Computed values

| compound | space group | case | functional | remark | result | expt. |
|---|---|---|---|---|---|---|
| NiGeO2 | P21 | - | r²SCAN+U | - | mass density 4.37 g/cm3; energy relative to competing phases 290 meV atom⁻¹ | - |
| Mg2AlAsN4 | P1, no. 1 | (1-10) facet | DFT (r2SCAN) | may be polar | surface energy 1.71 J m-2 | - |
| hafnium zirconium carbide (HfZrC) | Imma, no. 74 | - | DFT (r2SCAN) | 70% if the elements aren't told apart | fractional area of the dominant set of symmetry-equivalent faces on the Wulff polyhedron 47 % | - |
| FeIn8Ga7Sb16 | I-42m | - | hybrid DFT (HSE06) | - | theoretical bandgap 0.00 eV | - |
| BaAgBi intermetallic | P6_3/mmc, no. 194 | - | r²SCAN+rVV10 | - | volume per atom 32.7 A^3/atom | volume 32.39 Å³/atom (diffraction) |
| CuGaTeSe | I2_12_12_1, no. 24 | - | HISS | - | band gap calculated with HISS 1.61 eV; theoretical difference between the lowest direct and fundamental band gaps (E_dir − E_g) in HISS 0.00 eV | CuGaTeSe (I-42d): band gap 1.5 eV (film, optical transmittance and reflectance) |
| Zr2Mn3Os | P63/mmc | - | DFT (r2SCAN) | - | mass density 9.24 g/cm3; energy relative to competing phases -21 meV atom⁻¹; cohesive energy E_c 5.18 eV per atom; N(E_F) 0.83 per eV per atom | - |
| barium copper silicide (BaCuSi) | P6_3/mmc, no. 194 | - | DFT (r2SCAN) | - | volume per atom 25.1 A^3/atom | - |
| Sr2CuSn3 intermetallic | Cm, no. 8 | - | DFT (r2SCAN) | - | volume per atom 27.8 A^3/atom | - |
| yttrium silver gallium selenide (Y15Ag16GaSe32) | P1, no. 1 | - | revTPSS | - | volume per atom 24.1 A^3/atom | - |
| sodium copper hafnium selenide (NaCuHf2Se5) | Cmcm, no. 63 | neutral point defect V_Cu | DFT (r2SCAN) | - | change in net spin moment caused by a single vacancy 0.00 μB | - |
| cesium gold bromide (Cs2AuBr5) | I4mm, no. 107 | - | hybrid DFT (HSE06) | - | theoretical minimum direct energy gap 1.76 eV; theoretical band-gap energy (incl. SOC) 1.44 eV | - |